Q: What does HSE06@PBE give for the (001) surface of GeSi3 [P2/m] (13.5 Å film, hydrogen-capped)?
A: The electron affinity is 3.45 eV.

Task: estimate the PBEsol+D3 result for a (1 1 0)-oriented surface of zinc-blende silicon carbide (H-terminated 4.6 Å slab) (remark: doubtful: it includes the strain energy of another functional's geometry).
Answer: surface energy relative to the bulk and H2 molecules 0.018 J/m²

Task: estimate the HSE06@PBE result for CsKO [F-43m].
Answer: calculated smallest direct gap 4.066 eV

Q: What does DFT (PBEsol) give for a neutral Sn-site vacancy (next to 1 Ge and 3 Sn) in SnGe3 [P3m1, #156] (supercell of 36 atoms)?
A: The density of states within about 0.4 eV of the Fermi level is 0.220 states/eV per atom.

Q: What does DFT (PBE) give for Li2O [Fm-3m]?
A: The volume is 8.2 Å³ per atom.
In experiments on it, the volume is 8.22 Å³/atom (diffraction).

Q: What does DFT (r2SCAN) give for the (11-20) surface of Ga3P2As [P3m1] (7.8 Å film)?
A: The ionization potential is 5.44 eV.

Q: What does DFT (PBEsol) give for In2Ga2As3N [Fmm2, #42]?
A: The mean distance from As to its 4 nearest neighbours is 2.542 Å.

Q: What does DFT (PBE) give for Ag substituting for Cu in Ru3Cu [P-6m2, #187] (Ag doping level: 25%)?
A: The density of states within about 0.4 eV of the Fermi level is 0.786 states/eV per atom.

Q: What does CHGNet 0.3.0+D3(BJ) (machine-learned potential) give for Al2GaP2As [P3m1]?
A: The volume is 20.9 Å³ per atom.

Q: What does hybrid DFT (HSE06) give for a (0 1 0)-oriented surface of Sc4InN5 [Immm, #71] (film thickness 4.5 Å)?
A: The calculated smallest direct gap is 2.190 eV.

Q: What does DFT (r2SCAN) give for a sheet of ZrSnSe2S2 (remark: doubtful: it includes the strain energy of another functional's geometry)?
A: The energy of mixing from ZrSnSe4 and ZrSnS4 as such sheets is 25.37 meV/atom.

Q: What does rev-vdW-DF2 give for orthorhombic germanium monoselenide?
A: The lattice constant a is 11.08 Å, the lattice constant b is 3.898 Å, the lattice constant c is 4.371 Å, the density is 5.334 g/cm³, the mean distance to the nearest neighbour is 2.583 Å and the mean spacing of the layers is 5.540 Å.
Measurements on it find a = 10.818, b = 3.833, c = 4.388 Å (powder XRD, on the paper's own axes) and a density of 5.6 g/cm³ (orthorhombic, 298 K).